First-principles data

## Mn$_{2}$Bi$_{3}$ [Ibam]
r²SCAN results
largest local moment: 4.03 μB
spontaneous magnetization: 0.63 T
abs(P(E$_{F}$)): 19 %
energetic preference for ferromagnetism over the lowest-lying alternative ordering: 36.2 meV per magnetic atom

## Mn$_{4}$SbTe$_{3}$ [P6$_{3}$/mmc]
r²SCAN results
largest local moment: 4.27 μB
spontaneous magnetization: 0.00 T
abs(P(E$_{F}$)): 0.0 %
energetic preference for ferromagnetism over the lowest-lying alternative ordering: -74 meV per magnetic atom

## Ba$_{3}$Fe$_{3}$O$_{8}$ [P$\bar{3}$m1]
r²SCAN results
remark: the magnetic order is undecided
largest local moment: 3.75 μB
spontaneous magnetization: 0.22 T
abs(P(E$_{F}$)): 100 %
energetic preference for ferromagnetism over the lowest-lying alternative ordering: -176 meV per magnetic atom

## Nb3VO6 [R-3]
GGA-PBE results
largest local moment: 0.95 μB
spontaneous magnetization: 0.09 T
abs(P(E$_{F}$)): 97 %
energetic preference for ferromagnetism over the lowest-lying alternative ordering: 18 meV per magnetic atom

## CuZn(OH)$_{4}$ [Pc]
r2SCAN+rVV10 results
largest local moment: 0.69 μB

## EuSiO2(OH)2 [C2]
r²SCAN results
remark: the magnetic order is undecided
largest local moment: 6.78 μB
spontaneous magnetization: 0.90 T
energetic preference for ferromagnetism over the lowest-lying alternative ordering: 1 meV per magnetic atom

## VO [C2/m]
r2SCAN+U results
largest local moment: 2.14 μB
spontaneous magnetization: 0.00 T
energetic preference for ferromagnetism over the lowest-lying alternative ordering: -471 meV per magnetic atom

## LiWIr$_{2}$ [Fm$\bar{3}$m]
r²SCAN results
largest local moment: 0.30 μB
spontaneous magnetization: 0.15 T
abs(P(E$_{F}$)): 51 %
energetic preference for ferromagnetism over the lowest-lying alternative ordering: 4.7 meV per magnetic atom

## Ca4VO5 [R-3m]
r2SCAN+U results
largest local moment: 2.24 μB
spontaneous magnetization: 0.00 T
energetic preference for ferromagnetism over the lowest-lying alternative ordering: -83 meV per magnetic atom

## antiperovskite Co3SnC [Pm-3m]
r²SCAN results
largest local moment: 0.97 μB
spontaneous magnetization: 0.60 T
abs(P(E$_{F}$)): 43 %
energetic preference for ferromagnetism over the lowest-lying alternative ordering: 46 meV per magnetic atom

## Eu$_{3}$CuBe$_{2}$Ge$_{3}$ [P$\bar{6}$m2]
r²SCAN results
largest local moment: 6.76 μB
spontaneous magnetization: 1.29 T
abs(P(E$_{F}$)): 87 %
energetic preference for ferromagnetism over the lowest-lying alternative ordering: 0.0 meV per magnetic atom

## RbAgBrCl$_{2}$ [I4/m]
HSEsol results
largest local moment: 0.19 μB
spontaneous magnetization: 0.03 T

## Cs5CoCl4F4 [P4/mmm]
r²SCAN results
largest local moment: 2.98 μB
spontaneous magnetization: 0.00 T
energetic preference for ferromagnetism over the lowest-lying alternative ordering: -142 meV per magnetic atom

## tetragonal MnCuAs [P4/nmm]
r2SCAN+rVV10 results
largest local moment: 3.91 μB
spontaneous magnetization: 0.00 T
abs(P(E$_{F}$)): 0.0 %
energetic preference for ferromagnetism over the lowest-lying alternative ordering: -160.5 meV per magnetic atom
experimental value: MnCuAs (tetragonal Cu2Sb type, P4/nmm): ordered moment = 3.6 μB (film, for Mn, 300 K, neutron diffraction)

## Ni$_{2}$Mn$_{3}$F$_{10}$ [C2/m]
r2SCAN+U results
remark: the magnetic order is undecided
largest local moment: 4.25 μB
spontaneous magnetization: 0.00 T
energetic preference for ferromagnetism over the lowest-lying alternative ordering: -21 meV per magnetic atom

## TlPtF$_{3}$ [Pm$\bar{3}$m]
r²SCAN results
largest local moment: 1.06 μB
spontaneous magnetization: 0.00 T
energetic preference for ferromagnetism over the lowest-lying alternative ordering: -228 meV per magnetic atom

## GdGa$_{3}$ [Pm$\bar{3}$m]
r²SCAN results
largest local moment: 7.12 μB
spontaneous magnetization: 0.00 T
abs(P(E$_{F}$)): 0.0 %
energetic preference for ferromagnetism over the lowest-lying alternative ordering: -39.4 meV per magnetic atom

## UIrGe [P$\bar{6}$2m]
r²SCAN results
remark: the magnetic order is undecided
largest local moment: 1.98 μB
spontaneous magnetization: 0.00 T
abs(P(E$_{F}$)): 0.0 %
energetic preference for ferromagnetism over the lowest-lying alternative ordering: -1.2 meV per magnetic atom
experimental value: UIrGe (orthorhombic TiNiSi-type, antiferromagnetic, Pnma): ordered moment = 0.36 μB (for U, neutron diffraction)

## MnNb3O6 [C2/m]
r2SCAN+U results
largest local moment: 4.32 μB
spontaneous magnetization: 0.00 T
energetic preference for ferromagnetism over the lowest-lying alternative ordering: -20 meV per magnetic atom

## MnFeB$_{2}$ [Pmc2$_{1}$]
GGA-PBE results
largest local moment: 1.71 μB
spontaneous magnetization: 1.14 T
abs(P(E$_{F}$)): 64 %
energetic preference for ferromagnetism over the lowest-lying alternative ordering: 75 meV per magnetic atom
experimental value: MnFeB2 (alloy, Pnma): saturation moment per atom = 0.6816 μB (magnetometry)

## RuReCl$_{7}$ [C2]
r2SCAN+rVV10 results
largest local moment: 1.20 μB
spontaneous magnetization: 0.00 T
energetic preference for ferromagnetism over the lowest-lying alternative ordering: -3 meV per magnetic atom

## Tl$_{4}$Cr$_{8}$O$_{25}$ [Cm]
r2SCAN+U results
largest local moment: 2.29 μB
spontaneous magnetization: 0.00 T
energetic preference for ferromagnetism over the lowest-lying alternative ordering: -4 meV per magnetic atom

## Rb$_{2}$FeTiO$_{4}$ [C222$_{1}$]
r2SCAN+U results
largest local moment: 3.29 μB
spontaneous magnetization: 0.00 T
energetic preference for ferromagnetism over the lowest-lying alternative ordering: -3.5 meV per magnetic atom

## Li$_{3}$Sr$_{2}$CrN$_{4}$ [C2/c]
r²SCAN results
largest local moment: 0.74 μB
spontaneous magnetization: 0.00 T
energetic preference for ferromagnetism over the lowest-lying alternative ordering: -2 meV per magnetic atom